PBEsol gives a (1 0 0) slab of iron(III) niobate (Cmmm, #65) (13.0 Å slab) (remark: not the ground state) a work function Φ of 5.9 eV.
PBEsol predicts that a (1 0 0) slab of rutile tungsten dioxide (12.4 Å slab) has a work function Φ of 6.0 eV. As measured, WO2 (P21/c) has a work function of 4.95 eV.
PBEsol predicts that a (0 1 0) slab of Zr2NbCN2 (Imm2, #44) (6.8 Å slab) has a work function Φ of 2.9 eV.
LDA gives a two-dimensional crystal of Ni2P2S3Te3 (Cm, #8) (layer count 2) (remark: doubtful) a work function Φ of 4.9 eV.
RPBE predicts that a (0 1 0) slab of PtCuAl (Ima2, #46) (6.5 Å slab) has a work function Φ of 4.4 eV.
PBEsol gives a (1 1 1) slab of L12 AuCu3 (8.6 Å slab) a work function Φ of 5.0 eV.
PBEsol gives a (1 1 0) slab of inverse Heusler Mn2CoAl (8.0 Å slab) (remark: doubtful) a work function Φ of 4.9 eV.
WC predicts that the (110) surface of β-Sn (I41/amd) (4.2 Å film) has a work function Φ of 4.5 eV. Experiment gives Sn (I41/amd) a work function of 4.42 eV.
PBEsol predicts that a (11-20) slab of BaAg2Ga (R-3m, #166) (4.6 Å slab) has a work function Φ of 3.1 eV.
PW91 predicts that a (1 1 1) slab of face-centered cubic palladium (13.4 Å slab) has a work function Φ of 5.4 eV. Experiment gives the (111) surface of Pd (Fm-3m) a work function of 5.44 eV ((111) face).
PBE predicts that a (1 1 0) slab of NiCuAl2 (P4/mmm, #123) (8.2 Å slab) has a work function Φ of 4.7 eV.
PBEsol gives a sheet of 1T-TiSe2 (P-3m1) (1 layer) a work function Φ of 5.4 eV.
RPBE gives the (100) surface of WGeSi (I4mm) (8.2 Å film) a work function Φ of 4.7 eV.
r2SCAN gives a (0 0 1) slab of iron diantimonide (Pnnm, #58) (4.7 Å slab) (remark: doubtful) a work function Φ of 4.5 eV.
PBEsol predicts that the (110) surface of FeGa (Pm-3m) (10.2 Å film) has a work function Φ of 4.6 eV.
PBE predicts that a (1 1 0) slab of WMoN (Imma, #74) (7.4 Å slab) has a work function Φ of 4.3 eV.
PBEsol gives a (1 0 0) slab of orthorhombic platinum silicide (11.3 Å slab) a work function Φ of 5.0 eV. When PtSi (Pnma) is measured, the work function is 5.4 eV (300 K).
PBEsol gives a (11-20) slab of LaCu2 (P6/mmm, #191) (10.7 Å slab) a work function Φ of 3.5 eV.
r2SCAN gives a (1 0 0) slab of marcasite-type copper diselenide (10.1 Å slab) a work function Φ of 5.2 eV.
PBE predicts that a (10-10) surface slab of AuSn (roughly 8 Å in thickness, outermost Sn sites occupied by Ag) has a work function Φ of 4.4 eV.
r2SCAN+SOC predicts that the (001) surface of W2C (Pbcn) (5.2 Å film) has a work function Φ of 4.0 eV. When W2C (phase not stated) is measured, the work function is 4.58 eV (thermionic emission).
LDA gives a two-dimensional crystal of NbW3S8 (Cm, #8) (layer count 2) a work function Φ of 6.1 eV.
HSE06 gives a (11-20) film of Ta2AsP (about 10 Å thick, with Si for the outermost As) (remark: doubtful: this k-mesh is coarse for a metal) a work function Φ of 4.3 eV.
WC gives a (1 0 0) slab of Ba2Ni5Ge4 (C2/m, #12) (10.8 Å slab) a work function Φ of 2.5 eV.